First-principles data

Within r²SCAN+D3(BJ), rocksalt CdS is found to have a theoretical band gap of 0.73 eV. Experiment gives CdS (greenockite, P63mc) a band gap of 2.4 eV.

Within HSE06@PBE, ordered Ga₀.₅Al₁.₅O₃ [R3] is found to have a theoretical band gap of 6.31 eV. In experiments on Ga0.5Al1.5O3 (alloy, R-3c), the band gap is 7.88 eV (film, XPS energy-loss onset).

Within GGA-PBE, Ag₂AlBZrO₆ [R3m] (on the lattice of K2AlBZrO6) is found to have a theoretical band gap of 0.88 eV.

Within r²SCAN, SrAuAs [P6₃/mmc] (-3% biaxial strain in the (10-10) plane) is found to have a theoretical band gap of 0.00 eV.

Within GW (G0W0 from PBE), cubic SrF₂ [Fm-3m] (+2.4% biaxial strain in the (110) plane) is found to have a theoretical band gap of 10.04 eV.

famatinite Cu3SbS4 [I-42m] (-3% biaxial strain in the (100) plane) was studied in TPSS, where its theoretical band gap equals 0.00 eV. Experimentally, unstrained Cu3SbS4 (famatinite, I-42m) has a band gap of 0.74 eV (298 K).

GaAlAsSb [Pmm2] (-0.75% uniaxial strain along [100]) was studied in HSE06@PBE, where its theoretical band gap equals 0.73 eV.

proustite Ag₃AsS₃ (-1.2% biaxial strain in the (0001) plane) was studied in HSE06@PBE, where its theoretical band gap equals 1.82 eV. In the lab, unstrained Ag3AsS3 (proustite, R3c) shows a band gap of 1.85 eV (powder, diffuse reflectance spectroscopy).